{"formula": "monoclinic K2YBiS4", "sg": "P2/m", "xc": "AM05", "bulk modulus [GPa]": 42}
{"formula": "CaPbTe2", "sg": "P4/mmm", "case": "on the lattice of CaSnTe2", "xc": "DFT-HSE06", "C44 [GPa]": 14.68, "Poisson's ratio from the Hill-averaged bulk and shear moduli": 0.267, "speed of sound (longitudinal, polycrystalline) [km/s]": 3.599, "isotropic aggregate VS [km/s]": 2.029, "ΘD (elastic) [K]": 210.7}
{"formula": "O3-sodium nickelate", "sg": "R-3m", "xc": "DFT-PBEsol", "ΔHf [eV per atom]": -1.2}
{"formula": "tetragonal UCuAs2", "sg": "P4/nmm", "xc": "DFT (LDA)", "total magnetic moment per atom [μB/atom]": 0.5, "measured": "saturation moment per atom = 0.3175 μB (single crystal, magnetisation)"}
{"formula": "rhombohedral V2WFe2", "sg": "R-3m", "xc": "LAK", "remark": "doubtful", "average DOS within approximately ±0.2 eV of the Fermi level [states/eV per atom]": 0.432, "spin polarization around the Fermi energy [%]": -1.11, "highest spin magnetic moment among all atomic sites [Bohr magnetons]": 2.730}
{"formula": "orthorhombic Nb3CrN3", "sg": "Immm", "xc": "DFT-HSE06", "remark": "doubtful: it includes the strain energy of another functional's geometry", "ΔHf [eV per atom]": -0.9}
{"formula": "Sn2GeTeSe3", "sg": "P1", "case": "P1 order with 46% unlike pairs", "xc": "BEEF-vdW", "remark": "doubtful: it includes the strain energy of another functional's geometry", "ΔHf [eV per atom]": -0.2}
{"formula": "orthorhombic C14H8Se2", "sg": "Pbca", "case": "at 1 GPa", "xc": "rVV10", "average volume per atom [Å3/atom]": 11, "measured": "C14H8Se2 (Pbca) at ambient pressure: volume = 11.95 Å³/atom (293 K, diffraction)"}
{"formula": "orthorhombic MnGaAl3", "sg": "Imma", "case": "spins alternating (110) planes", "xc": "DFT (LDA)", "total magnetic moment per atom [μB/atom]": 0.0}
{"formula": "Y3AlO6", "sg": "R3", "case": "at 6 GPa", "xc": "DFT-PBEsol", "lowest q = 0 optical phonon frequency ν_opt (minus sign if imaginary) [cm⁻¹]": 164.2, "one-third of the trace of the high-frequency dielectric tensor": 4.246, "isotropically averaged refractive index n(λ → ∞)": 2.061, "Δn (ne − no)": -0.063}
{"formula": "orthorhombic BaY2Hg4", "sg": "Immm", "xc": "DFT-r2SCAN", "average DOS within approximately ±0.2 eV of the Fermi level [states/eV per atom]": 0.692}
{"formula": "trigonal Zr3TiAs4", "sg": "P3m1", "case": "at 2.5 GPa", "xc": "DFT-PBEsol", "average DOS within approximately ±0.2 eV of the Fermi level [states/eV per atom]": 0.324}
{"formula": "hexagonal indium zinc sulfide", "sg": "P63mc", "xc": "rev-vdW-DF2", "ΔHf [eV per atom]": -0.7}
{"formula": "rhombohedral Sb3AsS3", "sg": "R-3m", "case": "+1.5% biaxial strain in the (0001) plane, other dimensions held", "xc": "rev-vdW-DF2", "theoretical energy gap [eV]": 0.0}
{"formula": "monoclinic C10H12N2", "sg": "Cc", "xc": "HSE06+D3(BJ)", "theoretical direct band gap [eV]": 3.930}
{"formula": "monoclinic RhCu2Al4", "sg": "C2/m", "xc": "PET-OMat-S (machine-learned potential)", "lowest q = 0 optical phonon frequency ν_opt (minus sign if imaginary) [cm⁻¹]": 93.46}
{"formula": "monoclinic BaPbHgO2Br2", "sg": "Cm", "xc": "DFT-HSE06", "theoretical energy gap [eV]": 3.9}
{"formula": "BeMgGe2As4", "sg": "I-42m", "xc": "DFT-HSE06", "theoretical energy gap [eV]": 0.5}
{"formula": "MgAl10O16", "sg": "R3m", "case": "+1.6% uniaxial strain along [1-100], other dimensions held", "xc": "DFT-HSE06", "⟨dNN⟩ [Å]": 1.822, "minimum first-shell distance around Al [Å]": 1.753, "maximum distance from Al to its first-shell neighbors [Å]": 2.042}
{"formula": "hexagonal Re2GaC", "sg": "P63/mmc", "case": "at 2.5 GPa", "xc": "DFT-r2SCAN", "theoretical energy gap [eV]": 0.0}
{"formula": "Nb3VSe8", "sg": "P-6m2", "xc": "r2SCAN+D3(BJ)", "average volume per atom [Å3/atom]": 22}
{"formula": "triclinic C8H10ClN3O", "sg": "P-1", "xc": "PET-OMAD-S+D3(BJ) (machine-learned potential)", "remark": "doubtful: it relaxed to a cell whose proportions differ from the given one's by over 8%", "average volume per atom [Å3/atom]": 10, "measured": "volume = 10.06 Å³/atom (150 K, diffraction)"}
{"formula": "trigonal Hf3TaSn2", "sg": "P-3m1", "xc": "DFT-PBEsol", "ΔHf [eV per atom]": -0.3}
{"formula": "trigonal Pb5CdSeTe5", "sg": "P3m1", "case": "-0.8% biaxial strain in the (0001) plane", "xc": "DFT-HSE06", "perpendicular strain ε⊥ along the (0001) normal [%]": 0.780}